First-principles data

Compound  Space group  System  observed  Method  Remark  Result
monoclinic Ga2Al2GeO8  No. 12  Cl_O center (next to 1 Ga and 2 Ge), 1 in 16  -  r²SCAN+rVV10  -  calculated widest gap near the Fermi level 3.033 eV; calculated gap between filled and empty levels 0.000 eV
monoclinic MgSn2O3  No. 12  2D sheet, 1 layer  -  PBE+D3(BJ)  -  mean electron mass 0.87 m_e
monoclinic BiBr3  No. 12  -  -  LDA  -  shear modulus (Hill average) 6.21 GPa; Young's modulus (Hill average) 16.36 GPa
monoclinic TaW6  No. 12  -  -  r2SCAN  doubtful: it includes the strain energy of another functional's geometry  energy of formation -0.06 eV/atom
monoclinic Hf2MoWO10  No. 8  -  -  LDA  doubtful: the average over energy may be far from the value at the Fermi level itself, and can even change the other way  density of states within about 0.4 eV of the Fermi level 0.024 states/eV per atom
hexagonal TiSiC2  No. 186  H_i^{0} center, 32-atom cell  -  PBE  doubtful  net spin moment of the cell 0.224 μB; largest spin moment on one atom 0.039 μB
trigonal PtSeTe(11-20) surface  No. 156  7.8 Å film  -  PBEsol  -  surface energy 1.01 J/m2
rhombohedral ZrSn3S8  No. 166  P_S center (next to 3 Sn), 1 in 16  -  MACE-MPA-0 (machine-learned potential)  -  substitution energy 1.74 eV
Fe2SnGe  P-6m2  Ga substituting for Sn (site 3 of 3), 16.7% Ga  -  PBEsol  -  lattice constant a 4.974 Å; lattice constant c 8.613 Å; mean distance from the doped site to its 9 nearest neighbours 2.609 Å; change in volume per atom -1.680 %
hexagonal TaWSe4  No. 187  I_Se center (next to 3 Ta), 1 in 16  -  TPSS  -  density of states within about 0.4 eV of the Fermi level 0.258 states/eV per atom
monoclinic Si2CSn  No. 8  -  -  PET-OMAD-S (machine-learned potential)  -  shear modulus (Hill average) 43.55 GPa; Young's modulus (Hill average) 113.1 GPa; highest zone-centre vibration of the computed cell 707.2 cm⁻¹; Poisson's ratio (Hill average) 0.298; longitudinal speed of sound in a polycrystal 5.839 km/s; transverse speed of sound in a polycrystal 3.130 km/s
tetragonal Pb2ZrTiO6  No. 107  Zr_i^{0} center, 30-atom cell, from the pure elements  -  PBE  -  defect formation energy 1.09 eV
trigonal In4ScAlAs2N4  No. 156  -  -  PET-MAD-S 1.6 (machine-learned potential)  -  elastic constant C44 28.41 GPa; highest zone-centre vibration of the computed cell 556.1 cm⁻¹; energy of mixing from In4ScAlN6 and In4ScAlAs6 in the P3m1 structure 236.6 meV/atom
trigonal TaMoSe2Te2  No. 156  -  -  LDA  -  density of states within about 0.4 eV of the Fermi level 0.435 states/eV per atom
trigonal Li5Al4(11-20) surface  No. 164  4.5 Å film  -  r2SCAN  -  calculated band gap 0.00 eV
rock-salt LaSe  No. 225  -  formation enthalpy = -405 kJ/mol (cubic, 298 K)  r2SCAN  doubtful: it includes the strain energy of another functional's geometry  energy of formation -2.26 eV/atom
hexagonal Mg2Sn(10-10) surface  No. 189  19.4 Å film  -  LDA  -  surface energy 0.64 J/m2
Nb3Mo4  C2/m  -  -  PBEsol  -  volume 16.1 Å³/atom
tetragonal YVO4(110) surface  No. 141  7.5 Å film  -  PBEsol  -  ionization energy 7.50 eV
cubic Mn(111) surface  No. 225  18.2 Å film  -  revPBE  doubtful: it includes the strain energy of another functional's geometry  surface energy 2.46 J/m2
rhombohedral InSbTe3  No. 160  -  -  PBE+D3(BJ)  doubtful  density of states within about 0.2 eV of the Fermi level 0.156 states/eV per atom
rhombohedral RbO3Cl  No. 160  Sr_Rb center, 25% Sr  -  PBEsol  -  net spin moment of the cell 1 μB; largest spin moment on one atom 0.077 μB
CsCl-type IrGa  No. 221  -  a = 3.004 Å (CsCl type)  PBEsol  -  lattice constant a 3.021 Å; density 15.77 g/cm³; mean distance to the nearest neighbour 2.617 Å; mean distance from Ga to its 8 nearest neighbours 2.617 Å
GaP  -  -  volume = 20.24 Å³/atom (diffraction)  PET-OMAD-S (machine-learned potential)  -  volume 20.1 Å³/atom